Simulation summary

formula, space group, case, theory, remark, result, measured
AlTaO4 (aluminum tantalate), "C2/m, monoclinic", -1.2% biaxial strain in the (001) plane, PBE0@PBE, -, calculated direct band gap 7.056 eV, -
KBiTi2O6, I-42m, -, HSE06, -, calculated direct band gap 3.563 eV, "K0.5Bi0.5TiO3 (alloy, P4mm): optical gap 3.01 eV (ceramic, direct, UV-visible)"
Cr2AsBr2I, Pmm2, on the lattice of Cr2PBr2I, LDA, -, calculated bandgap energy 0.00 eV, -
Mn6IrPd intermetallic, "P-6m2, hexagonal", -, r²SCAN, doubtful, density of states within about 0.2 eV of the Fermi energy 0.721 states/eV per atom, -
strontium zinc phosphide (SrZn2P2), "P-3m1, trigonal", +4.5% shear strain between [11-20] and [0001], LDA, -, directionally averaged hole effective mass (harmonic mean) 0.219 m₀; strain energy Es 5.222 meV per atom; shear stress 1.923 GPa, -
B2 PdCu, -, at 6 GPa, PBEsol, -, mean atomic volume 12.6 A^3/atom, PdCu (Pm-3m) at ambient pressure: volume 13.34 Å³/atom (diffraction)
PbSnSTe, "Pmmn, orthorhombic", "+2.4% uniaxial strain along [001], other dimensions held", PBE, -, average distance from each atom to its closest neighbor 2.999 Å; d_min(S–first shell) 2.863 Å, -
Na2VSiO5, "P4/nmm, tetragonal", -, PBE+U, -, length of lattice vector a 6.493 Å; c lattice constant 5.196 Å, -
ordered WS1.5Se0.5, "P-6m2, hexagonal", P-6m2 order with 15% unlike pairs, PBE+D3(BJ), -, mean atomic volume 18.0 A^3/atom, -
wurtzite cadmium oxide, -, -, PET-OMat-S (machine-learned potential), -, elastic stiffness coefficient c44 24.44 GPa; Poisson's ratio from the Hill-averaged bulk and shear moduli 0.387; polycrystalline longitudinal elastic wave velocity vl 4.410 km s⁻¹; transverse acoustic velocity vT in polycrystalline form 1.892 km s⁻¹; θD from elastic constants 247.2 K, "CdO (NaCl structure, Fm-3m): Debye temperature 255 K (diffraction, neutral-atom scattering factors, X-ray Debye-Waller factors)"
barium lead hafnium oxide (BaPbHf2O6), "P4/mmm, tetragonal", -, SevenNet-l3i5 (machine-learned potential), -, min. optical phonon freq. at Γ (imag. as negative) -79.83 cm-1, -
Ba2CaWO6, I4/m, "-4.5% biaxial strain in the (110) plane, other dimensions held", PBEsol, -, electron band mass 0.77 m₀, -
AlGaB2N4, P-42m, -, LDA, -, min. optical phonon freq. at Γ (imag. as negative) 278.0 cm-1, -
ordered Si0.5Ge0.375Sn0.125, "Pm, monoclinic", +0.75% biaxial strain in the (100) plane, PBE, -, strain energy Es 1.296 meV per atom; average of the two in-plane principal stresses (tension taken as positive) 1.253 GPa, -
Pb4SSeTe2, "C2/m, monoclinic", -, LDA, -, enthalpy of formation -0.45 eV/atom, -
monoclinic barium bismuthate, "C2/m, monoclinic", -, rev-vdW-DF2, doubtful: it includes the strain energy of another functional's geometry, enthalpy of formation -2.05 eV/atom, -
In3GaSe3S, "P3m1, trigonal", -1.6% biaxial strain in the (0001) plane, PBE+D3(BJ), without LO-TO splitting, highest optical phonon frequency at Γ 287 cm-1, -
dysprosium chromium carbide (Dy2CrC2), "P42/mnm, tetragonal", -, PBE, -, enthalpy of formation -0.24 eV/atom, -
NbSnSe2Te2, -, two-dimensional structure, PBE, -, average distance from each atom to its closest neighbor 2.698 Å; thickness t measured between outermost atomic centres 3.286 Å; length of lattice vector a 3.752 Å; lattice parameter b 7.240 Å; mean distance d_avg of the 6 nearest atoms from the Nb site 2.722 Å, -
hafnium niobium oxide (HfNb3O8), "P-42m, tetragonal", -, SevenNet-l3i5 (machine-learned potential), -, enthalpy of formation -2.59 eV/atom, -
TiSn2Se6, R-3, -, rev-vdW-DF2, -, length of lattice vector a 6.641 Å; c lattice constant 17.46 Å; mass per unit volume 5.672 g cm⁻³; average distance from each atom to its closest neighbor 2.628 Å, -
TlGaTe2, -, "sheet, +0.75% uniaxial strain in its plane, at right angles to a shortest lattice vector", HSE06@PBE, -, calculated direct band gap 1.266 eV, -
ScSbSTe2, "R3m, rhombohedral", -, PBE+D3(BJ), -, mass per unit volume 5.693 g cm⁻³; average distance from each atom to its closest neighbor 2.810 Å; length of lattice vector a 3.997 Å; c lattice constant 28.71 Å; mean distance d_avg of the 6 nearest atoms from the Sc site 2.772 Å, -
hafnium zirconium titanium silicide (HfZrTi2Si8), "C222, orthorhombic", -, PBEsol, -, density of states within about 0.4 eV of the Fermi energy 0.342 states/eV per atom, -
LiNa2CuSe2, P-6m2, "+1% biaxial strain in the (0001) plane, other dimensions held", r²SCAN, -, strain energy Es 1.682 meV per atom; average of the two in-plane principal stresses (tension taken as positive) 1.320 GPa, -
LiCu5, P6/mmm, -, PBEsol, -, enthalpy of formation 0.07 eV/atom, -
MoSTe, R3m, +2.4% biaxial strain in the (0001) plane, PBE+D3(BJ), -, calculated direct band gap 1.219 eV, -
NiFe intermetallic, "P4mm, tetragonal", -, LDA, -, net magnetization 1.44 μB per atom, "Fe0.5Ni0.5 (alloy, Fm-3m): saturation moment per atom 1.69 μB (experimental value quoted from Swartzendruber et al.)"
rock salt sodium bromide, "Fm-3m, cubic", -1.2% biaxial strain in the (001) plane, GW (G₀W₀@PBE), -, calculated direct band gap 6.803 eV, "unstrained NaBr (NaCl structure, Fm-3m): band gap 7.5 eV (approximate value)"
ordered Sn0.5Ge0.5, "Pmma, orthorhombic", +2.25% shear strain between [100] and [010], r²SCAN, without LO-TO splitting, highest optical phonon frequency at Γ 239 cm-1, -
α-quartz GeO2, P3221, -1.5% uniaxial strain along [1-100], WC, -, strain energy Es 0.376 meV per atom; axial stress under uniaxial loading (tensile positive) -0.642 GPa, -
indium gallium aluminum phosphide (InGaAlP3), "Cm, monoclinic", -, PBEsol, -, mean distance d_avg of the 4 nearest atoms from the P site 2.423 Å, -